Computed values

## Al<sub>3</sub>GaGe<sub>2</sub>Rh<sub>4</sub> (Cm, monoclinic)
PET-OMat-S (machine-learned potential) results
bulk modulus: 143 GPa

## LaTa2Ir2 (I4/mmm)
r²SCAN results
near-Fermi-level density of states (DOS, window half-width ≈ 0.4 eV): 0.581 states/eV per atom

## zinc-blende SiGe (F-43m), Au substituting for Si, 12.5% Au
GGA-PBEsol results
remark: doubtful
net spin magnetic moment per cell: 0.271 μB
maximum site-projected spin moment: 0.034 μB

## 1T-Se<sub>2</sub>Ti
HLE17 results
near-Fermi-level density of states (DOS, window half-width ≈ 0.4 eV): 0.393 states/eV per atom

## wolframite-type MgMoO<sub>4</sub>, Pd-on-Mo substitution, 1 in 4
RS-DDH results
calculated largest energy gap near the Fermi level: 2.793 eV
calculated electronic gap between occupied and empty levels: 2.793 eV
net spin magnetic moment per cell: 2 μB
maximum site-projected spin moment: 0.793 μB
expt.: undoped MgMoO4 (C2/m): band gap 4.97 eV (single crystal, optical absorption edge)

## At<sub>2</sub>CLu<sub>2</sub> (P-3m1, trigonal)
rVV10 results
ΔH<sub>f</sub>: -0.9 eV atom⁻¹

## Pt3Sn (P63/mmc), (10-10) surface, 9.8 Å film
r2SCAN+SOC results
E<sub>vac</sub> − E<sub>F</sub>: 4.7 eV

## NbW<sub>4</sub>(100) (C2/m, monoclinic), 13.0 Å film
r²SCAN results
E<sub>vac</sub> − E<sub>F</sub>: 4.4 eV

## Ag3Sn (I4/mmm), (100) surface, 4.2 Å film
r2SCAN+D3(BJ)-ATM results
remark: doubtful: the k-mesh, or the interpolation on it, may be too coarse
E<sub>vac</sub> − E<sub>F</sub>: 4.3 eV

## AsBaTl (P3m1, trigonal), Pt-on-Tl substitution, 1 in 9
HSE results
remark: doubtful: it includes the strain energy of another functional's geometry
energy of substitution: 0.0 eV

## As<sub>2</sub>Au<sub>4</sub>Ba, (100) slab, about 12 Å thick (on the ordered crystal's own axes), with Hg for the outermost Au
rev-vdW-DF2 results
remark: doubtful
near-Fermi-level density of states (DOS, window half-width ≈ 0.2 eV): 0.451 states/eV per atom

## CoNi2, (001) film, about 12 Å thick ({111} on the underlying cubic axes)
TASK results
net spin moment: 1.1 μB/atom